Computed values

DFT (r2SCAN) predicts that La2IrRh in Fm-3m has a cell volume per atom of 23.0 Å^3/atom.
MACE-MPA-0 (machine-learned potential) gives CaCuAl6 in P4/mmm (remark: without LO-TO splitting) a highest Γ-point phonon frequency of 374 1/cm.
HISS gives TaMn4Ru in F-43m (+1% isotropic strain within the (111) plane) (remark: doubtful: the cell isn't fully relaxed) a cell volume per atom of 12.1 Å^3/atom.
hybrid DFT (HSE06) predicts that K2TiF6 in Fm-3m has a ρ_calc of 2.685 g cm⁻³, an avg. NN distance rNN of 2.113 Å, a lattice parameter along the a axis of 8.406 Å and a mean distance between the potassium site and the 12 closest atoms of 2.981 Å. In the lab, it shows a = 8.32 Å (cubic, high-temperature phase, forms at 300-350 C). In the lab, K2TiF6 (trigonal, P-3m1) shows a density of 3.012 g/cm³.
r2SCAN+D3(BJ) gives SrTiO3 in R3c (remark: without LO-TO splitting) a highest Γ-point phonon frequency of 847 1/cm. In the lab, SrTiO3 (cubic perovskite, Pm-3m) shows a highest zone-centre phonon of 544 cm⁻¹ (single crystal, 300 K, infrared ellipsometry).
hybrid DFT (HSE06) gives LaZrCo2Si2 in P-3m1 a cell volume per atom of 17.5 Å^3/atom.
DFT (r2SCAN) gives VInF3 in Pm-3m (-2% biaxial strain in the (111) plane) a total magnetic moment per atom of 0.00 μ_B/atom.
PET-OMat-S (machine-learned potential) gives Te in P3121 (under uniaxial strain of +0.5% in the [0001] direction) a cell volume per atom of 35.2 Å^3/atom. Experimentally, unstrained Te (P3121) has a volume of 33.99 Å³/atom (diffraction).
DFT (r2SCAN) gives ordered KAuI0.5Cl1.5 in Cm a S-wave velocity of the polycrystalline material of 0.827 km s⁻¹ and an elastic Debye temperature θD of 83.66 K.
DFT (LDA) predicts that BaAu2Sn in R-3m has a density of states within about 0.2 eV of the Fermi energy of 0.470 states/eV per atom and a ⟨vF⟩ of 6.849 10⁵ m/s.
PBEsol+D3 predicts that Zn3Se2Te in P3m1 has a hole effective mass (harmonic mean over directions) of 0.263 m_e.
hybrid DFT (HSE06) predicts that Ba3BeN2O in P4/mmm (remark: doubtful: it includes the strain energy of another functional's geometry) has an E_f of -1.21 eV per atom.